DFT results

compound; space group; system; method; remark; result; expt.
2H-BaNiO3; -; -; r²SCAN+rVV10; -; V/N 13.0 Å³/atom; volume 13.20 Å³/atom (diffraction)
PdPt3Te8; R-3; -; SCAN; -; calculated VBM–CBM gap 0.00 eV; -
Hf2Zn3In; Fmmm; neutral Zn-site vacancy (V_Zn) (next to 6 Hf, 3 In and 2 Zn), 36 atoms per supercell; HSE06; -; density of states within about 0.4 eV of the Fermi energy 0.414 states/eV per atom; -
Sr2LuBiO6; P21/c; -; OFR2; -; "calculated width of the largest electronic gap close to E_F 2.310 eV; calculated E_LUMO − E_HOMO 2.048 eV"; -
BiSbSe2Te; R3m; -; r²SCAN+D3(BJ); -; "unit-cell parameter a 4.174 angstrom; cell parameter along the c axis 29.61 angstrom"; a = 4.16, c = 29.41 Å (powder XRD of crushed crystals)
Sr3MgC8; Cm; -; r2SCAN; -; effective mass of electrons 0.61 m_0; -
ZrCuSiAs-type LaZnAsO; P4/nmm; Cd-on-Zn substitution (Cd_Zn), 1 of 8 replaced; r2SCAN; -; "unit-cell parameter a 4.109 angstrom; cell parameter along the c axis 9.133 angstrom; average distance from the dopant site to its 8 nearest neighbors 2.802 angstrom; change in cell volume per atom 1.227 %"; -
Pu2Ni2Sn (100) surface; P4/mbm; t_film = 10.6 Å; LDA; not the ground state; calculated VBM–CBM gap 0.00 eV; -
NbMoS4; Pmmn; two-dimensional crystal, 1-layer; rev-vdW-DF2; -; density of states within about 0.2 eV of the Fermi energy 0.532 states/eV per atom; -
MnCr2S4; P-1; neutral Cr-site vacancy (V_Cr), 28-atom supercell, elemental reference states; HSE06; doubtful: it includes the strain energy of another functional's geometry; formation enthalpy 4.97 eV; -
HfTa3C4; I4/mmm; -; HSE06; -; density of states within about 0.4 eV of the Fermi energy 0.242 states/eV per atom; -
Sc4Ru3Si (110) surface; P4/mmm; t_film = 4.6 Å; optB88-vdW; -; work function φ 4.51 eV; -
Mg2LaPd; Cmcm; -; r2SCAN; -; "unit-cell parameter a 4.334 angstrom; lattice parameter b 10.49 angstrom; cell parameter along the c axis 8.362 angstrom"; -
CaIrP; P213; -; r2SCAN; -; V/N 19.7 Å³/atom; -
Nb2PtGa3; P63/mmc; -; BEEF-vdW; -; density of states within about 0.4 eV of the Fermi energy 0.393 states/eV per atom; -
Y2Ni3; Cmce; -; LDA; -; density of states within about 0.2 eV of the Fermi energy 0.734 states/eV per atom; -
Ca2LaBiO6; R-3; -; HSE06; -; formation energy from the elements -2.39 eV/atom; -
InGa2Al5P8; Pm; -; DD-PBE0; -; "calculated width of the largest electronic gap close to E_F 2.250 eV; calculated E_LUMO − E_HOMO 2.250 eV"; -
Cd4O2SeS; I-4; -; r2SCAN; -; formation energy from the elements -0.94 eV/atom; -
Cd2TiO4; P4322; -; LDA; doubtful: it includes the strain energy of another functional's geometry; formation energy from the elements -2.15 eV/atom; -
LiCrBr4; -; neutral Cr-site vacancy (V_Cr) in a sheet, 36 atoms per supercell; HSE06; -; "calculated width of the largest electronic gap close to E_F 1.625 eV; total magnetic moment per cell 12 μ_B; maximum spin magnetic moment on a single atom 2.917 μ_B"; -
ZrCu4Zn; F-43m; neutral antisite Zr on the Cu sublattice (Zr_Cu), 24 atoms per supercell; r2SCAN; -; density of states within about 0.4 eV of the Fermi energy 0.455 states/eV per atom; -
TiW3; R-3m; Re-on-W substitution (Re_W), 1 of 24 replaced; PBEsol; -; substitution energy -0.49 eV; -
TiWSi; Pnma; Nb-on-Ti substitution (Nb_Ti), 1 of 8 replaced; HSE06; -; density of states within about 0.4 eV of the Fermi energy 0.357 states/eV per atom; -